First-principles data

formula & symmetry & system & method & remark & result & experimental value \\
\hline
KMgVO$_4$ & Cmcm, #63 & - & GGA-PBEsol & without LO-TO splitting & top zone-centre optical mode 923 1/cm & - \\
KNaNb2O6 & Pm & -2.25% biaxial strain in the (001) plane, other dimensions held & r2SCAN+D3(BJ) & - & average ε$_∞$ 4.888; static refractive index n(0) averaged over directions 2.211 & Na0.5K0.5NbO3 (alloy, Amm2): refractive index = 2.247 (film, at 670 nm, in the basal plane, 298 K, waveguide refractometry); unstrained KNaNb2O6 (alloy, Amm2): electronic permittivity = 4.8 (99% dense, 295 K, oscillator fit to infrared reflectivity and THz spectra) \\
Ba$_2$SrB$_2$O$_6$ & R-3m, #166 & - & DFT-LDA & - & cell volume per atom 14.3 Å^3/atom & - \\
Zr2CS MAX phase & P63/mmc & - & TASK & - & N(E) within ~0.2 eV of E$_F$ 0.202 states/eV per atom & - \\
Nb6CN2 & P-31m & - & HSE06 hybrid DFT & - & theoretical energy gap 0.00 eV & - \\
Ga$_2$SeTe$_2$ & R-3m, #166 & - & HSE06 hybrid DFT & - & theoretical energy gap 0.00 eV & Ga2SeTe2 (defect zincblende, vacancies without long-range order, F-43m): band gap = 1.27 eV (optical transmission and reflectance) \\
In3Al2SbTe6 & C2/m & - & r2SCAN meta-GGA & - & cell volume per atom 29.9 Å^3/atom & - \\
TiIrGe & P-6m2 & -0.75% uniaxial strain along [0001] & r2SCAN meta-GGA & - & cell parameter a 4.258 Å; lattice parameter c 2.844 Å; theoretical density 11.63 g/cc; average nearest-neighbour interatomic distance 2.585 Å; shortest Ti–neighbor distance in the first coordination shell 2.840 Å; d$_{max}$ from Ti to its first coordination shell 2.844 Å & - \\
V4Cr3Fe & C2 & - & GGA-PBEsol & - & N(E) within ~0.4 eV of E$_F$ 0.731 states/eV per atom; G$_{Hill}$ 100.7 GPa; Young's modulus E in the Hill approximation 265.9 GPa; highest Gamma-point phonon wavenumber of the calculated cell 336.4 1/cm; excess enthalpy over a mechanical mixture of Imma VCr and Imma VFe -31.03 meV/atom; Voigt-Reuss-Hill Poisson ratio ν$_{VRH}$ 0.320 & - \\
Al$_2$S$_2$ClBr & Cm, #8 & +2.4% biaxial strain in the (010) plane, other dimensions held & rVV10 & - & total energy per atom referenced to zero strain 2.622 meV/atom; average in-plane stress (tensile positive) 0.721 GPa & - \\
SrRuSi$_3$ & I4mm, #107 & - & PET-OMat-S (machine-learned potential) & - & frequency of the lowest Γ-point optical mode (negative values denote imaginary frequencies) 138.0 1/cm & - \\
ZrNiCu & I4mm & on the lattice of TiNiCu & AM05+SOC & - & N(E) within ~0.2 eV of E$_F$ 0.485 states/eV per atom & - \\
Ru$_2$CoAl$_4$ & R-3m, #166 & +2% uniaxial strain along [11-20] & r2SCAN meta-GGA & - & lattice parameter c 19.85 Å; theoretical density 6.147 g/cc; average nearest-neighbour interatomic distance 2.496 Å; shortest Co–neighbor distance in the first coordination shell 2.498 Å; d$_{max}$ from Co to its first coordination shell 2.582 Å; average Poisson strain -0.557 % & - \\
Hf$_3$InB & Pm-3m, #221 & - & r2SCAN meta-GGA & - & cell volume per atom 19.3 Å^3/atom & - \\
SrLu2S2H4 & I4/mmm & - & GGA-PBEsol & - & cell volume per atom 14.1 Å^3/atom & - \\
TiRu4 & I4/m & - & mBEEF & - & N(E) within ~0.2 eV of E$_F$ 1.119 states/eV per atom & - \\
Hf2Zr2Al3 & P6/mmm & - & HSE06 hybrid DFT & without LO-TO splitting & top zone-centre optical mode 406 1/cm & - \\
ordered Ge$_{0.125}$Si$_{0.875}$ & Pmm2, #25 & - & M06-2X & - & theoretical energy gap 2.93 eV & - \\
Sc2TaZn6 & P6/mmm & - & PBEsol+SOC & - & N(E) within ~0.2 eV of E$_F$ 0.556 states/eV per atom & - \\
RbGaH$_4$ & F-43m, #216 & - & GGA-PBEsol & without LO-TO splitting & top zone-centre optical mode 1792 1/cm & - \\
K$_4$HCl$_2$Br & P2/m, #10 & - & vdW-DF-cx & doubtful & conduction-band effective mass 0.93 mₑ & - \\
RbHO & Cmc2$_1$, #36 & - & G0W0+BSE & - & electron–hole binding energy of the lowest direct excitonic state 0.835 eV; index of refraction at 589 nm (excitons included) 1.627 & - \\
Ag$_5$Al & P4/mmm, #123 & - & r2SCAN meta-GGA & - & cell parameter a 2.914 Å; lattice parameter c 11.95 Å; theoretical density 9.268 g/cc; average nearest-neighbour interatomic distance 2.834 Å; shortest Ag–neighbor distance in the first coordination shell 2.772 Å; d$_{max}$ from Ag to its first coordination shell 2.933 Å & - \\
CsVS$_2$ & C2/c, #15 & on the lattice of CsVSe2 & DFT-LDA & - & N(E) within ~0.2 eV of E$_F$ 0.687 states/eV per atom; spin polarization near the Fermi level -65.59 %; largest single-site spin moment (m$_{max}$) 0.676 μB & - \\
PtCu2Zn3 & P4/mmm & - & PET-MAD-S 1.6 (machine-learned potential) & - & E$_f$ -0.28 eV per atom & - \\
Ba2Ag2AsP & P-6m2 & - & r2SCAN meta-GGA & - & conduction-band effective mass 0.50 mₑ & - \\
TiMoGeC3 & P3m1 & +1.6% biaxial strain in the (0001) plane, other dimensions held & OFR2 & - & N(E) within ~0.4 eV of E$_F$ 0.196 states/eV per atom & - \\
fluorite-type LuH$_2$ & - & - & HISS & without LO-TO splitting & top zone-centre optical mode 1247 1/cm & highest zone-centre phonon = 1200 cm⁻¹ (powder, Raman spectroscopy) \\
MgHe$_2$TiF$_6$ & Fm-3m, #225 & - & SevenNet-l3i5 (machine-learned potential) & - & G$_{Hill}$ 38.85 GPa; Young's modulus E in the Hill approximation 102.7 GPa; elastic modulus C$_{11}$ 211.4 GPa; elastic modulus C$_{12}$ 38.38 GPa; elastic modulus C$_{44}$ 21.20 GPa; Voigt-Reuss-Hill Poisson ratio ν$_{VRH}$ 0.322 & - \\
GaAl$_2$N$_3$ & Imm2, #44 & - & AM05 & doubtful: it includes the strain energy of another functional's geometry & E$_f$ -1.05 eV per atom & - \\
TaTiWSi6 & Fmm2 & - & GGA-PBEsol & - & cell volume per atom 13.9 Å^3/atom & - \\
ScCu2NiB & P4/mmm & - & DFT-LDA & doubtful: it includes the strain energy of another functional's geometry & E$_f$ -0.18 eV per atom & - \\